Benchmark for LuCo4In (F-43m)

Net moment
- calculated, r2SCAN: 1.072 μB/atom
- measured: 0.5717 μB (saturation moment per atom, single crystal, 5 K, SQUID magnetometry)